Calculations on ordered Cd0.5Zn0.5O (space group Pna21) with r2SCAN+rVV10 yield a V/N of 13.7 A^3/atom.
Calculations on Cd5ZnS2SeTe3 (space group Cm) with Stillinger-Weber (force field) yield a GH of 26.54 GPa, a Young's modulus E in the Hill approximation of 68.11 GPa, an ω_max(Γ) of the simulation cell of 395.4 cm⁻¹, an alloy formation enthalpy from the Cm parent compounds Cd6S2SeTe3 and Zn6S2SeTe3 of 1.708 meV per atom, a ν (Hill average) of 0.283 and a polycrystalline longitudinal sound velocity of 3.973 km s⁻¹.
With SevenNet-0 (machine-learned potential), we obtain for BaTeSe2 (space group P4mm) a formation energy from the elements of -1.11 eV/atom.
With HLE17, we obtain for Cu2SiSeTe2(110) (space group Cmc21) (12.1 Å film) a valence band maximum below the vacuum level of 6.28 eV.
Calculations on Pt3La3P2(001) (space group Cmcm) (7.7 Å film) with HSE06 (remark: doubtful: it includes the strain energy of another functional's geometry) yield a specific surface energy of 1.14 J m⁻².
With PBEsol, we obtain for a (001)-oriented film of NiCo2 (about 10 Å thick ({100} on the underlying cubic axes), with Ru for the outermost Co) a mean nearest-neighbour distance of 2.434 Å, a thickness d from the bottommost to the topmost atom of 8.910 Å and a distance from a substituted site to the nearest host atom in the film of 2.463 Å.
With PBEsol, we obtain for TaZr2Hf3N6 (space group P3m1) a formation energy from the elements of -1.75 eV/atom.
With MACE-MPA-0 (machine-learned potential), we obtain for RbICl (space group Cmcm) (remark: doubtful: the cell and its end members may not have kept one structure) an alloy formation enthalpy from the I4/mmm parent compounds RbCl2 and RbI2 of -30.88 meV per atom.
Calculations on the neutral O self-interstitial in HfBa6O8 (space group Fm-3m) (30-atom cell, from the pure elements) with r²SCAN yield a formation energy of -0.46 eV.
Calculations on a neutral Br-site vacancy (4-fold site) in AgRbBr3 (space group I4/m) (30-atom cell) with PBEsol yield a DOS within ~0.4 eV of EF of 0.298 states/eV per atom.
With rev-vdW-DF2, we obtain for RuNi3InSi7 (space group Cmc21) (far pair) (remark: doubtful: it includes the strain energy of another functional's geometry) a pair association energy (negative favors association) of -0.254 eV.
With PBEsol, we obtain for AgNbHf2 (space group P4/mmm) (remark: without LO-TO splitting) an ω_max(Γ) of 195 cm⁻¹.
With SevenNet-l3i5 (machine-learned potential), we obtain for a neutral Ir-on-Rh antisite (next to 2 Fe, 8 Ir and 2 Rh) in Rh5Ir5Fe2 (space group P-1) (36-atom cell, from the pure elements) (remark: not the ground state) a formation energy of -0.01 eV.
Calculations on a neutral Te vacancy in a sheet of InTe (36-atom cell) with HISS yield a calculated largest spacing between adjacent energy levels near the Fermi level of 1.131 eV and a calculated E_LUMO − E_HOMO of 1.131 eV.
Calculations on ScRbS2 (space group R-3m) with r2SCAN+D3(BJ)-ATM yield a V/N of 24.0 A^3/atom. In experiments on ScRbS2 (R-3m), the volume is 23.98 Å³/atom (293 K, diffraction).
Calculations on BiSF(11-20) (space group P63mc) (8.1 Å film) with HISS yield an E_vac − E_CBM of 3.27 eV.